First-principles data

At the PET-OMat-S (machine-learned potential) level, TiN (P-6m2) shows a volume per atom of 9.9 Å^3/atom. Experimentally, TiN (Fm-3m) has a volume of 9.51 Å³/atom (diffraction).

According to PBE+D3(BJ), trigonal WSeTe (P-3m1) has an a of 3.382 Å, a cell length c of 13.25 Å, a D_calc of 9.878 g/cm³, a mean nearest-neighbour (NN) spacing of 2.601 Å and an average interlayer spacing of 6.625 Å.

At the PBE level, cubic TiWMoNi (F-43m) shows a volume per atom of 14.8 Å^3/atom.

According to rev-vdW-DF2, a freestanding sheet of hexagonal BN (P-6m2) (1 monolayer) (remark: doubtful: two programs disagree under rev-vdW-DF2) has an average electron effective mass of 0.95 m0.

At the rev-vdW-DF2 level, monoclinic WSSe (Cm) shows a volume per atom of 19.3 Å^3/atom.

According to SevenNet-0 (machine-learned potential), tetragonal Y3InPN3 (P4/mmm) has a volume per atom of 16.8 Å^3/atom.

According to LDA, monoclinic Mg2Zn (001) (C2/m) (14.2 Å thick layer) has a workfunction of 3.08 eV.

According to MACE-MPA-0 (machine-learned potential), triclinic BaSrCd2As4O14 (P1) has a Voigt–Reuss–Hill shear modulus of 26.45 GPa, an E_VRH of 68.81 GPa, a highest phonon frequency at q = 0 for the cell used in the calculation of 831.3 1/cm, an energy relative to the composition-weighted average of BaCdAs2O7 and SrCdAs2O7 in their P-1 forms of 3.188 meV per atom, a ν_VRH of 0.301 and a longitudinal sound velocity v_l (polycrystalline) of 4.352 km/s.